* tetragonal MnFe$_2$Si$_2$ [P4/m, tetragonal]: DFT-PBE average volume per atom 10.7 Å3/atom
* orthorhombic LiVF$_3$ [Pnc2, orthorhombic]: r2SCAN+rVV10 average volume per atom 10.2 Å3/atom
* hexagonal NiCO$_3$ (nickel(II) carbonate) [P6$_3$22, hexagonal]: r2SCAN+U average volume per atom 9.3 Å3/atom; vs experiment: NiCO3 (R-3c): volume 8.98 Å³/atom (diffraction)
* Sr [Fm-3m], no spin: DFT-r2SCAN average volume per atom 56.7 Å3/atom; vs experiment: Sr (Fm-3m): volume 56.32 Å³/atom (diffraction)